According to PBE+D3(BJ), MgH4ZnO4 (P2/m) (+1.2% (100) biaxial strain) (remark: without LO-TO splitting) has a highest optical phonon frequency at Γ of 3714 cm-1. According to SevenNet-l3i5 (machine-learned potential), NaYPb2O6 (P4/mmm) has a Hill-averaged shear modulus GH of 43.30 GPa, an E_VRH of 115.3 GPa, an elastic modulus C11 of 202.0 GPa, an elastic modulus C12 of 65.17 GPa, an elastic modulus C13 of 72.16 GPa and an elastic modulus C33 of 203.1 GPa. At the DFT (LDA) level, WReTe4 (P-6m2) shows an average DOS within approximately ±0.2 eV of the Fermi level of 0.624 states/eV per atom. At the PET-OMAD-S+D3(BJ) (machine-learned potential) level, Sb2O3 (Pccn) shows a cell volume per atom of 15 Å³/atom. Experiment gives Sb2O3 (Pccn) a volume of 16.56 Å³/atom (diffraction). At the DFT-PBEsol level, BiScN2 (C2/m) shows a cell volume per atom of 14 Å³/atom. According to PBE+D3(BJ), NbMoS4 (P-6m2) (+3% biaxial strain in the (0001) plane) (remark: without LO-TO splitting) has a highest optical phonon frequency at Γ of 423 cm-1. At the DFT-HSE06 level, a sheet of ZnO shows a calculated Eg of 2.2 eV. According to SevenNet-l3i5 (machine-learned potential), WReO6 (P4/mmm) (+1.2% shear, axes [001] and [100]) has an energy difference ΔE with respect to the unstrained lattice of 0.359 meV/atom and a shear stress of 0.685 GPa. According to GW (G0W0@PBE), YNbO4 (P2/c) (+2% biaxial strain in the (010) plane) has a calculated smallest direct gap of 5.396 eV. Experimentally, unstrained YNbO4 (C2/c) has a band gap of 4.1 eV (powder, absorption edge and luminescence excitation). According to DFT (LDA), HfZrO4 (P21/m) (-1% uniaxial strain along [100]) has an effective mass of electrons of 0.78 m0. According to DFT (LDA), rocksalt ZrN (Fm-3m) has an average DOS within approximately ±0.2 eV of the Fermi level of 0.316 states/eV per atom and a mean magnitude of the group velocity on the Fermi surface of 10.69 10⁵ m/s. According to DFT-PBEsol, wurtzite GaAs (P63mc) has a lattice parameter along the a axis of 3.988 Å, a c lattice constant of 6.574 Å, a density of 5.305 g/cm3, a mean nearest-neighbour distance of 2.447 Å, a shortest center-to-vertex distance in the Ga coordination polyhedron of 2.447 Å and a d_max from Ga to its first coordination shell of 2.459 Å. Experiment gives it a = 3.989, c = 6.564 Å (powder). Experiment gives GaAs (F-43m) a density of 5.318 g/cm³ (298 K). At the DFT-PBE level, Pb2HfZrO6 (I4mm) shows a hole conductivity effective mass (directional harmonic mean) of 0.586 m0. At the PBE+rVV10L+U level, HfTa3O8 (P4/mmm) (remark: doubtful) shows an average DOS within approximately ±0.4 eV of the Fermi level of 0.746 states/eV per atom. At the DFT-PBEsol level, a two-dimensional crystal of CrTe2 shows a WF of 4.9 eV. At the DFT (LDA) level, MgZnO2 (P-4m2) (+0.5% (001) biaxial strain) shows a calculated smallest direct gap of 2.122 eV. In experiments on MgZnO2 (alloy, P63mc), the band gap is 4.5 eV (film).